DFT results

Q: What does PBEsol give for TaNbB2 (R-3m)?
A: The mean atomic volume is 12 Å³/atom.

Task: estimate the rigid-ion Morse (force field) result for rutile SnO2 (P42/mnm) (-2.4% biaxial strain in the (110) plane).
Answer: mean atomic volume 12 Å³/atom
Experimentally, unstrained SnO2 (P42/mnm) has a volume of 11.92 Å³/atom (diffraction).

Q: What does PET-OMAD-S (machine-learned potential) give for Sb4SeTe5 (C2/m) (-0.5% axial strain in the [100] direction)?
A: The mean atomic volume is 30 Å³/atom.

Q: What does PBEsol give for SnGe3Si2N8 (Pm)?
A: The mean atomic volume is 12 Å³/atom.

Q: What does PBEsol give for Sn3Ge2SiN8 (C2/m) (-1% uniaxial strain along [001])?
A: The mean atomic volume is 11 Å³/atom.

Q: What does GFN1-xTB (tight binding) give for BN (Fmm2) (+1.5% biaxial strain in the (010) plane)?
A: The mean atomic volume is 10 Å³/atom.
Experimentally, unstrained BN (F-43m) has a volume of 5.91 Å³/atom (diffraction).

Q: What does LDA give for WC-type NbN?
A: The mean atomic volume is 10 Å³/atom.
In experiments on it, the volume is 10.44 Å³/atom (diffraction).

Q: What does PBE+D3 give for CdTe (P6222)?
A: The mean atomic volume is 31 Å³/atom.
Experimentally, CdTe (F-43m) has a volume of 34.01 Å³/atom (diffraction).

Q: What does MACE-MPA-0 (machine-learned potential) give for CrFeCo2N4 (Cm)?
A: The mean atomic volume is 10 Å³/atom.

Task: estimate the PBE result for CoPd (R-3m) (+2.25% uniaxial strain along [0001]).
Answer: mean atomic volume 14 Å³/atom

Task: estimate the RPBE result for BaSrHf2O6 (P4/mmm) (+1.6% biaxial strain in the (110) plane).
Answer: mean atomic volume 15 Å³/atom

Task: estimate the SevenNet-0 (machine-learned potential) result for Ni2MnIn (P42/mmc).
Answer: mean atomic volume 14 Å³/atom
In experiments on Ni2MnIn (Fm-3m), the volume is 13.96 Å³/atom (diffraction).

Task: estimate the PBEsol result for Mo2CoPdSi2 (R-3m).
Answer: mean atomic volume 15 Å³/atom

Q: What does MACE-MPA-0 (machine-learned potential) give for Pb5SeTe4 (R-3m)?
A: The mean atomic volume is 34 Å³/atom.

Q: What does PBEsol give for NiAl2 (Cmcm)?
A: The mean atomic volume is 13 Å³/atom.

Task: estimate the rigid-ion Morse (force field) result for CoTiO3 (R-3) (+3% biaxial strain in the (10-10) plane).
Answer: mean atomic volume 11 Å³/atom
Experiment gives unstrained CoTiO3 (R-3) a volume of 10.31 Å³/atom (diffraction).